compound	symmetry	system	theory	remark	result	experimental value
wolframite-type ScNbO$_4$	-	-	LDA	-	calculated band gap 3.37 eV	optical gap 4.8 eV (from a fit with excitons, not a Tauc plot, at room temperature, by diffuse reflectance, on a powder)
Sn$_2$PtSe$_5$S	Cm, #8	-	HSE06+D3	-	mean distance from S to its 3 nearest neighbours 2.467 Å; mean distance from Se to its 3 nearest neighbours 2.634 Å	-
Ni$_4$AuIn	F-43m, #216	-	rVV10	not the ground state; doubtful	density of states within about 0.4 eV of the Fermi level 1.172 states/eV per atom	-
WMoS$_2$Se$_2$	P-6m2, #187	neutral antisite molybdenum on the tungsten sublattice (next to 6 S), 36-atom supercell	rVV10	-	calculated gap between filled and empty levels 0.053 eV	-
Hf$_2$Nb$_2$In	I4/mmm, #139	zinc replacing indium, 1 out of 5	PBEsol	-	density of states within about 0.4 eV of the Fermi level 0.883 states/eV per atom	-
weberite Na$_2$NiFeF$_7$	-	gallium replacing nickel, 1 out of 4	PBEsol	not the ground state	net spin moment of the cell 25 μB; largest spin moment on one atom 3.918 μB	-
HfCo6Zn5	-	(010) film, about 12 Å thick ({110} on the underlying cubic axes), with Li for the outermost Zn	HISS	doubtful	net moment 0.85 μB per atom	-
Cr$_2$CoC	Pnma, #62	-	PBEsol	-	density of states within about 0.4 eV of the Fermi level 0.936 states/eV per atom	-
IrCoPtAl	P4mm	(110) surface, 5.9 Å film	SCAN+rVV10	-	density of states within about 0.2 eV of the Fermi level 0.606 states/eV per atom; spin polarisation near the Fermi level -31.14 %; largest spin moment on one atom 2.156 μB	-
CaBiO$_2$Br	P2$_1$/m, #11	-	MACE-MPA-0+D3(BJ) (machine-learned potential)	-	volume 20.1 Å³ per atom	-
HfTiAl4	F-43m	neutral Ti vacancy, 48-atom cell	PBEsol	-	density of states within about 0.4 eV of the Fermi level 0.429 states/eV per atom	-
open-framework Si (Si24)	Cmcm	-	PBEsol	-	bulk modulus 82 GPa	bulk modulus 91 GPa (powder, synchrotron X-ray diffraction in a diamond anvil cell)
MgMnPd6	I4mm	(100) surface, 3.9 Å film	AM05	-	density of states within about 0.2 eV of the Fermi level 0.734 states/eV per atom; spin polarisation near the Fermi level 9.27 %; largest spin moment on one atom 4.030 μB	-
Ca$_2$YGa$_6$	-	(10-10) surface slab, film thickness ca. 13 Å, Miller–Bravais indices {11-20} in the hexagonal parent, Sr substitution at the outermost Ca positions	HSE06	-	calculated band gap 0.00 eV	-
WMo$_3$Se$_7$Te	Pm, #6	neutral molybdenum vacancy (next to 4 Se and 2 Te), supercell size: 24 atoms, reference: pure elements	PBEsol	doubtful: it includes the strain energy of another functional's geometry	defect formation energy 4.07 eV	-
wadsleyite-type Zn$_2$SiO$_4$	-	-	HSE06	-	calculated widest gap near the Fermi level 4.199 eV; calculated gap between filled and empty levels 4.199 eV	Zn2SiO4 (willemite, R-3): band gap 5.4 eV